DFT results

WZn<sub>6</sub> (Fm-3m), silver at the zinc position (AgZn), 1-in-24 replacement by GGA-PBEsol -> electronic density of states near the Fermi level (within about 0.4 eV) 0.617 states/eV per atom
ZrZn3 (P63/mmc) by LDA -> electronic density of states near the Fermi level (within about 0.2 eV) 0.401 states/eV per atom
Nb<sub>2</sub>Ta (I4/mmm) by rev-vdW-DF2 -> electronic density of states near the Fermi level (within about 0.2 eV) 1.471 states/eV per atom, average Fermi velocity 4.582 10⁵ m/s
aluminum telluride (I4<sub>1</sub>md), silicon at the aluminum position (SiAl), 1-in-12 replacement by GGA-PBEsol (remark: doubtful) -> cell spin magnetic moment 0.333 μ_B, largest atomic spin magnetic moment 0.058 μ_B
As<sub>2</sub>BaLaPd<sub>2</sub> (P-3m1), neutral vacancy on the palladium sublattice (VPd), 24-atom supercell, referenced to the pure elements by HSE (remark: doubtful: it includes the strain energy of another functional's geometry) -> formation energy 1.48 eV
MgZn3S4 (Cm), Ga substituting for Zn (site 1 of 3), 1 in 12 by r2SCAN+D4 -> energy of substitution 1.83 eV
RbMnVBr6 (P312) by GAM -> electronic density of states near the Fermi level (within about 0.2 eV) 0.807 states/eV per atom, spin polarisation near the Fermi level 100 %, largest atomic spin magnetic moment 4.498 μ_B
Mn2CrGeS6 (R3) by optB88-vdW -> electronic density of states near the Fermi level (within about 0.4 eV) 0.537 states/eV per atom, spin polarisation near the Fermi level -72.74 %, largest atomic spin magnetic moment 2.511 μ_B
Mo<sub>5</sub>Nb<sub>3</sub>Ti (Imm2) by PET-MAD-S 1.6 (machine-learned potential) -> B<sub>0</sub> 152 GPa
Cu<sub>2</sub>FePt<sub>3</sub> (Cmmm), (010)-oriented surface, t<sub>film</sub> = 11.7 Å by GGA-PBEsol -> total magnetic moment per atom 0.67 Bohr magnetons per atom
strontium stannate (C222<sub>1</sub>), neutral oxygen self-interstitial (O<sub>i</sub>), 40-site supercell by DD-PBE0 -> computed largest spacing between adjacent energy levels near the Fermi level 4.409 eV, computed highest occupied to lowest unoccupied eigenvalue gap 4.409 eV [measured: undoped SrSnO3 (Pnma): band gap = 4.1 eV]
La<sub>2</sub>MgOY (P4/mmm), sulfur at the oxygen position (SO), 1-in-6 replacement by HSE -> electronic density of states near the Fermi level (within about 0.4 eV) 0.711 states/eV per atom
Cd<sub>2</sub>S<sub>3</sub>Se<sub>3</sub>Zn<sub>4</sub> (Pmm2), neutral vacancy on the cadmium sublattice (VCd) (next to 2 S and 2 Se), 24-atom supercell, referenced to the pure elements by GGA-PBEsol -> formation energy 3.41 eV
ZrS (P4/nmm), Br substituting for S, 1 in 16 by r2SCAN+rVV10 -> electronic density of states near the Fermi level (within about 0.4 eV) 0.546 states/eV per atom
pyrochlore-type indium disilicate, iron at the indium position (FeIn), 1-in-8 replacement by r2SCAN+rVV10 -> computed largest spacing between adjacent energy levels near the Fermi level 1.422 eV, computed highest occupied to lowest unoccupied eigenvalue gap 1.422 eV
Cd<sub>3</sub>HgS<sub>3</sub>Se (Cm), (010)-oriented surface, t<sub>film</sub> = 10.4 Å by GGA-PBEsol -> computed VBM–CBM gap 1.32 eV
CSi<sub>6</sub>Sn (P3m1), antimony at the tin position (SbSn), 1-in-4 replacement by GFN1-xTB (tight binding) -> electronic density of states near the Fermi level (within about 0.4 eV) 0.294 states/eV per atom
Ba2HfOS3 (Immm), (010) surface, 12.4 Å film by GGA-PBEsol -> E<sub>vac</sub> − E<sub>VBM</sub> 4.29 eV
CCr<sub>3</sub>N<sub>5</sub>Ti<sub>3</sub> (P3m1) by r2SCAN+rVV10 (remark: not the ground state) -> electronic density of states near the Fermi level (within about 0.4 eV) 0.369 states/eV per atom, spin polarisation near the Fermi level 37.61 %, largest atomic spin magnetic moment 2.585 μ_B
LaTiO3 (R-3c) by MS1 -> electronic density of states near the Fermi level (within about 0.4 eV) 0.474 states/eV per atom
α-lead dioxide (Pbcn), (010)-oriented surface, t<sub>film</sub> = 5.9 Å by LDA -> conduction band minimum below the vacuum level 6.97 eV
NbMo3S2Se6 (P-6m2), Te substituting for Se (site 3 of 3), 1 in 18 by r²SCAN (remark: doubtful: it includes the strain energy of another functional's geometry) -> energy of substitution 0.76 eV
GeSiTi<sub>2</sub>Zr<sub>2</sub> (P4mm), aluminum at the silicon position (AlSi), 1-in-4 replacement by GGA-PBEsol -> electronic density of states near the Fermi level (within about 0.4 eV) 0.882 states/eV per atom
Al<sub>5</sub>As<sub>3</sub>GaSb<sub>3</sub> (P3m1), phosphorus at the arsenic position (PAs) (next to 1 Al and 3 Ga), 1-in-12 replacement by r²SCAN -> energy of substitution 0.05 eV